Simulation summary

According to SG4, Nb$_{6}$TiPt [Pm$\bar{3}$] (remark: doubtful: the average over energy may be far from the value at the Fermi level itself, and can even change the other way) has a density of states within about 0.2 eV of the Fermi level of 1.368 states/eV per atom.
At the SG4 level, La$_{2}$AgIn$_{3}$ [Cm] shows an energy of formation of -0.5 eV/atom.
According to MACE-MPA-0 (machine-learned potential), InAgSSe [R$\bar{3}$m] (remark: without LO-TO splitting) has a top optical phonon of 245 cm-1.
At the HSEsol level, GeSi7 [P-4m2] (-1.5% uniaxial strain along [001]) shows a calculated smallest direct gap of 0.968 eV.
According to TPSS, TiTaGaAl [Pmmm] has a density of states within about 0.2 eV of the Fermi level of 0.548 states/eV per atom and a mean Fermi velocity of 5.126 10⁵ m/s.
According to HSE, MoPd$_{4}$ [I4/m] (+2% (001) biaxial strain) has a lowest optical phonon at the zone centre (negative if imaginary) of 137.9 cm⁻¹.
According to LDA, NbPt$_{2}$Se$_{3}$Te$_{3}$ [P3m1] has a calculated band gap of 0.0 eV.
According to AM05, TaNbB4 [Pmmm] (1 + 1 superlattice) has a density of states within about 0.4 eV of the Fermi level of 0.320 states/eV per atom, a Drude plasma energy (mean over directions) of 8.561 eV and a resistivity times mean free path, ρλ (mean over directions) of 6.085 10⁻¹⁶ Ω m².
According to GGA-PBEsol, Sr$_{2}$SeF$_{2}$ [I4/mmm] has a volume of 20 Å³/atom.
At the r²SCAN level, Y$_{4}$HfZrN$_{6}$ [C2/m] (-2.4% (001) biaxial strain) shows a lowest optical phonon at the zone centre (negative if imaginary) of 129.9 cm⁻¹.
At the HSE level, HfTi2Li3 [P4/mmm] shows an energy of formation of 0.5 eV/atom.
At the rVV10 level, Hg$_{4}$C$_{4}$PN$_{7}$ [P1] (remark: doubtful) shows a mean electron mass of 1.53 m_e.
At the LDA level, V$_{2}$WMo [Fm$\bar{3}$m] shows a calculated band gap of 0.0 eV.
At the r²SCAN level, BaSrGa$_{2}$Ge$_{2}$ [P4mm] shows a calculated band gap of 0.0 eV.
According to r²SCAN, Ti$_{3}$WAl$_{2}$ [P$\bar{3}$m1] has a density of states within about 0.2 eV of the Fermi level of 0.368 states/eV per atom.
At the rev-vdW-DF2 level, TeSeO$_{6}$ [R$\bar{3}$] (+2.4% strain along [0001], no Poisson relaxation) shows an energy relative to the unstrained cell of 4.776 meV/atom and a uniaxial stress, positive in tension of 5.718 GPa.
At the GGA-PBEsol level, Ta$_{3}$V$_{2}$W [Cmmm] (with the lattice vectors of Ta$_{3}$Nb$_{2}$W) shows a density of states within about 0.2 eV of the Fermi level of 1.424 states/eV per atom.
At the TASK level, Ti$_{4}$Mo [I4/m] shows a density of states within about 0.2 eV of the Fermi level of 1.393 states/eV per atom.
According to HSE, Pb$_{3}$Zn$_{2}$SeTe$_{4}$ [R3m] (remark: doubtful: it includes the strain energy of another functional's geometry) has an energy of formation of -0.4 eV/atom.
At the r²SCAN level, LaTiPt$_{2}$Al [I$\bar{4}$m2] (with the lattice vectors of SrTiPt$_{2}$Al) shows a phonon-limited resistivity at 300 K of 81 μΩ cm.
According to HSE, Ca$_{6}$SnPbNF [F$\bar{4}$3m] has a density of 4.180 g/cm³, a mean distance to the nearest neighbour of 2.606 Å, a lattice constant a of 9.839 Å, a mean distance from Pb to its 12 nearest neighbours of 3.480 Å and a mean distance from Sn to its 12 nearest neighbours of 3.480 Å.
At the r²SCAN level, NbCo$_{5}$ [Cmmm] shows a volume of 12 Å³/atom.
According to PET-OMat-S (machine-learned potential), HfTaN [P3m1] has an elastic constant C44 of 105.5 GPa, a Poisson's ratio (Hill average) of 0.280, a longitudinal speed of sound in a polycrystal of 4.982 km/s, a transverse speed of sound in a polycrystal of 2.753 km/s and an elastic Debye temperature of 375.0 K.
According to r²SCAN, half-Heusler NbIrSn (-1.6% (001) biaxial strain) has a calculated band gap of 0.8 eV.
According to PET-OMat-S (machine-learned potential), Zr3RuCd2 [P4/mmm] has a lowest optical phonon at the zone centre (negative if imaginary) of 55.78 cm⁻¹.
At the SevenNet-0 (machine-learned potential) level, Hg$_{3}$ZnS$_{3}$Te [Pm] shows a volume of 28 Å³/atom.
At the GGA-PBEsol level, ilmenite-type magnesium metagermanate (+3% (10$\bar{1}$0) biaxial strain, out-of-plane dimension fixed) shows an energy relative to the unstrained cell of 20.45 meV/atom and a mean in-plane stress, positive in tension of 10.38 GPa.
At the HSE03 level, Heusler MgNi$_{2}$In shows a density of states within about 0.2 eV of the Fermi level of 0.439 states/eV per atom and a mean Fermi velocity of 7.889 10⁵ m/s.
According to r²SCAN, Mg$_{3}$Zn$_{3}$GeO$_{8}$ [C2/m] has a static permittivity of 12.
At the HSE level, CdZnSSe [R3m] (with the lattice vectors of HgZnSSe) shows a calculated smallest direct gap of 2.159 eV. In experiments on Cd0.5Zn0.5S0.5Se0.5 (wurtzite, P63mc), the band gap is 2.45 eV (film, 300 K, optical transmission).
According to TM, Cs$_{2}$PdH$_{2}$ [I4/mmm] has a volume of 25 Å³/atom.
According to r2SCAN+D3(BJ), Sr2Sc2O5 [P4/mmm] has a calculated band gap of 2.5 eV.